Computed values

Formula, Symmetry, Case, measured, Functional, Remark, Result
KInP2S7, "C2, #5", -, volume 24.74 Å³/atom (diffraction), r²SCAN+D3(BJ), -, volume 24.6 Å³/atom
Gd2Ni2In, P4/mbm, -, -, DFT-r2SCAN, -, density of states within about 0.2 eV of the Fermi level 0.734 states/eV per atom; spin polarisation near the Fermi level 3.33 %; largest spin moment on one atom 7.138 μB
Ti2MoNi, P4/mmm, -, -, MACE-MPA-0 (machine-learned potential), -, elastic constant C44 35.46 GPa; Poisson's ratio (Hill average) 0.359; longitudinal speed of sound in a polycrystal 5.268 km/s; transverse speed of sound in a polycrystal 2.467 km/s; elastic Debye temperature 336.5 K
InGaAl2P2SbAs, "Cm, #8", -2% (010) biaxial strain, -, DFT-r2SCAN, -, "energy relative to the unstrained cell 9.216 meV/atom; mean in-plane stress, positive in tension -3.007 GPa"
Sc4RuAu2Ga, R-3m, -, -, MACE-MPA-0 (machine-learned potential), without LO-TO splitting, highest zone-center phonon 217 cm-1
Sr3Ta2TiO9, "P-3m1, #164", "-2.4% strain along [11-20], no Poisson relaxation", -, mBEEF, -, "density of states within about 0.4 eV of the Fermi level 0.223 states/eV per atom; energy relative to the unstrained cell 8.029 meV/atom; uniaxial stress, positive in tension -7.940 GPa"
Mg4CdSnS6, P2/m, -, -, MACE-MPA-0 (machine-learned potential), -, bulk modulus 67 GPa
3R-silver gallium oxide, -, "+1.6% strain along [0001], no Poisson relaxation", -, TASK, doubtful, hole mass (harmonic mean over directions) 0.758 m_e
NbRuCoPt, "Pmmm, #47", +3% (001) biaxial strain, -, DFT-r2SCAN, -, longest distance from Nb to its first shell of neighbours 2.737 Å; strain normal to the (001) plane -2.470 %
SrSc2InGe, "I4mm, #107", -, -, BEEF-vdW, -, volume 27.2 Å³/atom
BaSrTaNbO6, "F-43m, #216", -, -, MACE-MPA-0 (machine-learned potential), -, volume 13.9 Å³/atom
GdRhGa, "P-62m, #189", -, -, LDA+U+SOC, -, magnetic moment 2.38 μB/atom
VNi3, "P63/mmc, #194", -, -, PET-OMat-S (machine-learned potential), -, shear modulus (Hill average) 94.61 GPa; Young's modulus (Hill average) 246.6 GPa; elastic constant C11 353.1 GPa; elastic constant C12 154.7 GPa; elastic constant C13 121.9 GPa; elastic constant C33 374.9 GPa
InGaAl3Sb5, "Cm, #8", +0.8% (001) biaxial strain, -, PET-OMat-S+D3(BJ) (machine-learned potential), -, volume 30.4 Å³/atom
ReMoSe4, "Cmm2, #35", -, -, DFT (LDA), doubtful: it includes the strain energy of another functional's geometry, formation energy -0.43 eV/atom
CsRbPdSe2, "C2/m, #12", "ordering with C2/m symmetry, 71% of pairs unlike", -, DFT-r2SCAN, -, volume 31.3 Å³/atom
Mn2Rh3Sb, "P-3m1, #164", -, -, AM05, -, magnetic moment 1.54 μB/atom
C26H20N2O4Te4, "C2/c, #15", -, -, rVV10, -, mean distance from the Te site to its 2 nearest neighbours 2.103 Å
Ba2AlBiO6, Fm-3m, -, -, DFT-HSE06, -, density 7.580 g/cm³; mean distance to the nearest neighbour 2.151 Å; lattice constant a 8.100 Å; mean distance from the Ba site to its 8 nearest neighbours 2.865 Å
LuFeSi, "Pnma, #62", -, -, DFT-PBEsol, -, volume 15.3 Å³/atom
VWRh10, "Imm2, #44", -, -, DFT-HSE06, -, calculated band gap 0.00 eV
Pb2KCuS2F2, "P-4m2, #115", in the Pb2AgCuS2F2 lattice, -, HSE12, -, calculated band gap 2.72 eV
NbCo2Ag, "Fm-3m, #225", -, -, DFT-PBEsol, doubtful: two programs disagree under PBEsol, extinction coefficient at 589 nm 3.388; extinction coefficient at 193 nm 1.803
La2Cu4P3, "I-4m2, #119", in the La2Pd4P3 lattice, -, MACE-MPA-0 (machine-learned potential), -, bulk modulus 62 GPa
TiSi (titanium monosilicide), "Cmmm, #65", uniaxial strain ∥ [001]: +1%, -, DFT-r2SCAN, without LO-TO splitting, highest zone-center phonon 358 cm-1
Fe2Ge4SeTe5, "C2/m, #12", -, -, SevenNet-0 (machine-learned potential), -, shear modulus (Hill average) 28.48 GPa; Young's modulus (Hill average) 72.67 GPa; Poisson's ratio (Hill average) 0.276; longitudinal speed of sound in a polycrystal 3.687 km/s; transverse speed of sound in a polycrystal 2.052 km/s; elastic Debye temperature 239.6 K
C2H9N4Te4P, Cc, -, -, rVV10, -, mean distance from the Te site to its first shell of neighbours 2.263 Å
TiW2CrN2, "P4mm, #99", -, -, DFT-PBEsol, -, density of states within about 0.2 eV of the Fermi level 0.321 states/eV per atom
ScPt6Cd, P4/mmm, -, -, SevenNet-l3i5 (machine-learned potential), -, bulk modulus 195 GPa
Tl2RbAsF6, "Fm-3m, #225", -, -, DFT-r2SCAN, -, volume 19.9 Å³/atom
Sr2AgBi, "Fm-3m, #225", -, -, DFT-PBEsol, -, volume 30.9 Å³/atom
In2Al5P5As2, "R3m, #160", -, -, MACE-MPA-0 (machine-learned potential), -, bulk modulus 83 GPa